Computed values

At the PET-OMAD-S (machine-learned potential) level, Zn₂HgCd₃Se₆ [Cm] shows a bulk modulus of 54 GPa.

According to DFT-HSE06, Al₂PtIr [Cmme] has a bulk modulus of 216 GPa.

At the SevenNet-l3i5 (machine-learned potential) level, BaInZn2Ge [Imm2] shows a bulk modulus of 38 GPa.

According to PET-OMat-S (machine-learned potential), Rh₃TiZr₂ [P4/mmm] has a bulk modulus of 166 GPa.

At the DFT-PBEsol level, CuAlRu₂ [R3̄m] shows a bulk modulus of 224 GPa.

At the DFT-PBEsol level, WLaO₄ [Cmmm] shows a bulk modulus of 173 GPa.

At the DFT-PBEsol level, Ca2Pd2Cu [Immm] shows a bulk modulus of 75 GPa.

According to PET-OMAD-S (machine-learned potential), TaNbV [Imma] has a bulk modulus of 172 GPa.

At the DFT (LDA) level, rock-salt ScS [Fm-3m] shows a bulk modulus of 119 GPa.

At the MACE-MPA-0 (machine-learned potential) level, InZnLaSc [F4̄3m] shows a bulk modulus of 55 GPa.

According to DFT-PBEsol, Hf2Pt2ZnHg [C2/m] has a bulk modulus of 172 GPa.

At the PET-OMAD-S (machine-learned potential) level, Sc₃LuN₄ [P4/mmm] shows a bulk modulus of 193 GPa.

At the PET-OMat-S (machine-learned potential) level, ZnRh₃Ca₂ [R3̄m] shows a bulk modulus of 102 GPa.

According to DFT-PBEsol, Rb2TaSCl5 [I4mm] has a bulk modulus of 13 GPa.

According to GAM, Ca₄N₂ClI [R3̄m] has a bulk modulus of 51 GPa.

At the DFT-HSE06 level, SrBa₃O₈ [Imm2] shows a bulk modulus of 54 GPa.

At the SevenNet-l3i5 (machine-learned potential) level, AgSc4AlSe8 [P-42m] shows a bulk modulus of 12 GPa.

According to PET-OMAD-S (machine-learned potential), CuAgLaCa [F4̄3m] has a bulk modulus of 50 GPa.

According to DFT-HSE06, Mo2Ni [I4/mcm] has a bulk modulus of 259 GPa.

At the DFT-PBEsol level, SnLaMg [I4/mmm] shows a bulk modulus of 55 GPa.

According to DFT-HSE06, La3GaO [Pm-3m] has a bulk modulus of 73 GPa.

At the DFT-PBEsol level, SnRaLi₂Se₄ [I4̄2m] shows a bulk modulus of 34 GPa.

At the DFT-PBEsol level, Hg₄SeTe₃ [Amm2] shows a bulk modulus of 44 GPa.

At the DFT-HSE06 level, MgAuCa₂ [P4/mmm] shows a bulk modulus of 35 GPa.

At the PET-OMat-S (machine-learned potential) level, Al₃Ti₂Hf₂ [P6/mmm] shows a bulk modulus of 110 GPa.

According to DFT-PBEsol, GaAlIn₂Se₄ [P1] has a bulk modulus of 27 GPa.

At the DFT-PBEsol level, SrZrPd2 [P4/mmm] shows a bulk modulus of 80 GPa.

When FeS2 (Pnnm) is measured, the bulk modulus is 146.5 GPa (powder, high-pressure X-ray diffraction). According to PET-OMAD-S (machine-learned potential), marcasite iron disulfide has a bulk modulus of 163 GPa.

At the PET-OMAD-S (machine-learned potential) level, MoZrHf₂Si₂ [Fmm2] shows a bulk modulus of 145 GPa.

According to DFT-PBEsol, GaScCs₂Te₄ [C2] has a bulk modulus of 12 GPa.

At the DFT-HSE06 level, SnNi₆V [P4/mmm] shows a bulk modulus of 204 GPa.

According to DFT-PBEsol, Mg₆SO₃Se₂ [P1] has a bulk modulus of 61 GPa.